{"formula": "orthorhombic Cr2TiO4 (chromium titanium oxide)", "sg": "Fddd", "xc": "HSE06", "lattice parameter along the a axis [angstrom]": 8.021, "b-axis length [angstrom]": 8.051, "cell parameter along the c axis [angstrom]": 11.16}
{"formula": "tetragonal Co2WSi3 (cobalt tungsten silicide)", "sg": "P-4m2", "case": "Nb atom occupying a W lattice site, 1 in every 4 substituted", "xc": "r2SCAN", "ΔE_sub [eV]": -0.67}
{"formula": "tetragonal Ga4NAs2Sb", "sg": "I-42m", "xc": "r²SCAN+D3(BJ)-ATM", "ΔEf [eV/atom]": -0.30}
{"formula": "K6O2Se", "sg": "P-31m", "case": "(11-20) surface, 10.3 Å film", "xc": "r²SCAN+D3(BJ)-ATM", "IP [eV]": 1.92}
{"formula": "monoclinic InGa3Al3N7 (indium gallium aluminum nitride)", "sg": "Cm", "xc": "PBEsol", "orientationally averaged effective hole mass (harmonic average) [m_0]": 0.710, "alloy formation enthalpy from the Imm2 parent compounds In4Al3N7 and Ga4Al3N7 [meV atom⁻¹]": 12.32}
{"formula": "tetragonal disilicon carbide", "sg": "I41/amd", "case": "(110) slab, 5.7 Å thick", "xc": "HSE03", "DOS within ~0.2 eV of EF [states/eV per atom]": 0.307}
{"formula": "rhombohedral Mg2YCu2Ge2 (magnesium yttrium copper germanide)", "sg": "R-3m", "case": "In atom occupying a Ge lattice site, 1 in every 8 substituted", "xc": "optB88-vdW", "DOS within ~0.4 eV of EF [states/eV per atom]": 0.247}
{"formula": "rhombohedral Hf-V-Fe compound Hf2V3Fe", "sg": "R-3m", "case": "Sc atom occupying a Hf lattice site, 1 in every 8 substituted", "xc": "optB88-vdW", "remark": "doubtful: it includes the strain energy of another functional's geometry", "ΔE_sub [eV]": 0.58}
{"formula": "cubic La2O3", "sg": "Ia-3", "case": "W substituting for La (site 1 of 2), 1 in 16", "xc": "HSE06", "theoretical max. energy gap near EF [eV]": 3.087, "theoretical E_LUMO − E_HOMO [eV]": 1.345, "total magnetic moment per cell [Bohr magnetons]": 3, "experiment": "La2O3 (C-form, Ia-3): optical gap 5.6 eV (film, onset of strong absorption, UV absorption edge)"}
{"formula": "Fe-langasite Ba3Fe3Si2NbO14", "case": "B atom occupying a Si lattice site, 1 in every 4 substituted", "xc": "PBEsol", "remark": "not the ground state", "total magnetic moment per cell [Bohr magnetons]": 29, "largest local magnetic moment (spin contribution) [Bohr magnetons]": 3.665}
{"formula": "tetragonal CaRh2Ge2 (calcium rhodium germanide)", "sg": "P4/nmm", "case": "(100) slab, 4.2 Å thick", "xc": "r2SCAN", "DOS within ~0.2 eV of EF [states/eV per atom]": 0.535}
{"formula": "hexagonal LaPdP (lanthanum palladium phosphide)", "sg": "P63/mmc", "case": "Zn atom occupying a Pd lattice site, 1 in every 8 substituted", "xc": "r²SCAN+SOC", "remark": "doubtful", "DOS within ~0.4 eV of EF [states/eV per atom]": 0.467}
{"formula": "tetragonal USiS", "sg": "P4/nmm", "case": "(100) slab, 3.7 Å thick", "xc": "LDA", "net spin moment [Bohr magnetons per atom]": 0.82}
{"formula": "tetragonal Au-Cu-In compound AuCu2In", "sg": "I-4m2", "xc": "PBEsol", "DOS within ~0.4 eV of EF [states/eV per atom]": 0.292}
{"formula": "Ag14SnGe", "sg": "Amm2", "case": "neutral Ag vacancy (site 5 of 7), 32-atom cell, from the pure elements", "xc": "r²SCAN-L", "remark": "doubtful: it includes the strain energy of another functional's geometry", "defect formation enthalpy ΔHf [eV]": 0.79}
{"formula": "Nb3Te", "sg": "Pm-3n", "case": "Al substituting for Nb, 1 in 24", "xc": "HSE06", "DOS within ~0.4 eV of EF [states/eV per atom]": 0.414}
{"formula": "monoclinic Ti2V3C4 (titanium vanadium carbide)", "sg": "C2/m", "case": "(001) slab, 6.3 Å thick", "xc": "HISS", "theoretical band gap [eV]": 0.00}
{"formula": "orthorhombic Y3RhPd2InSn2", "sg": "Amm2", "xc": "PBEsol", "average volume per atom [Å³ per atom]": 20.8}
{"formula": "trigonal Sc-Hf-Ir compound Sc2HfIr2", "sg": "P-3m1", "case": "(11-20) slab, 4.5 Å thick", "xc": "r²SCAN+SOC", "remark": "doubtful: it includes the strain energy of another functional's geometry", "surface energy σ [J m⁻²]": 1.73}
{"formula": "orthorhombic zinc diphosphide", "sg": "Pna21", "xc": "PBEsol", "average volume per atom [Å³ per atom]": 19.3, "experiment": "ZnP2 (P43212): volume 19.82 Å³/atom (diffraction)"}
{"formula": "SrMo6Se8", "sg": "R-3", "case": "P substituting for Se (3-fold site), 1 in 16", "xc": "r²SCAN+SOC", "remark": "doubtful: it includes the strain energy of another functional's geometry", "ΔE_sub [eV]": 1.19}
{"formula": "tetragonal Mn-Co-Ga compound MnCo2Ga3", "sg": "P4/mmm", "case": "(110) slab, 5.9 Å thick", "xc": "HSEsol", "largest local magnetic moment (spin contribution) [Bohr magnetons]": 4.089}
{"formula": "TaPd2", "sg": "Immm", "case": "Mg substituting for Pd, 1 in 18", "xc": "PBEsol", "DOS within ~0.4 eV of EF [states/eV per atom]": 0.567}
{"formula": "monoclinic Zr3Ta5C8 (zirconium tantalum carbide)", "sg": "C2/m", "case": "neutral missing C atom (site 3 of 4), cell size N_atoms = 48", "xc": "r²SCAN+SOC", "DOS within ~0.4 eV of EF [states/eV per atom]": 0.240}